Simulation summary

compound, symmetry, system, lab value, functional, result
ScInGa2Se6, "R3, #146", -, -, WC, average volume per atom 23 Å³/atom
NbTiSSe3, "P3m1, #156", at a pressure of 3 GPa, -, rev-vdW-DF2, "unit-cell edge length a 3.413 Å; lattice parameter c 11.66 Å; ρ_calc 5.781 g/cc; avg. NN distance r_NN 2.520 Å; ⟨d_NN⟩ (Nb site, 6-fold coordination) 2.593 Å"
Pb2MgS3, "P-3m1, #164", -, -, WC, theoretical band gap 0.2 eV
Ba2CaWO6, I4/m, -, "band gap 3.6 eV (powder, diffuse reflectance)", PBEsol, theoretical minimum vertical band gap 2.846 eV
WCu, "Pm-3m, #221", -, -, LAK, electronic density of states near the Fermi level (within about 0.2 eV) 0.919 states/eV per atom; avg. Fermi velocity v_F 4.083 10⁵ m/s
wurtzite ZnS, -, -, "band gap 3.91 eV (2H, 2 K, gap at Gamma)", PBE+D3, theoretical band gap 2.2 eV
Ti5SiN8, "F-43m, #216", under biaxial strain of +1% in the (001) plane, -, mBJ, conduction-band effective mass 0.42 m_e
NbMoC, "P4/nmm, #129", -, -, r²SCAN, electronic density of states near the Fermi level (within about 0.2 eV) 0.499 states/eV per atom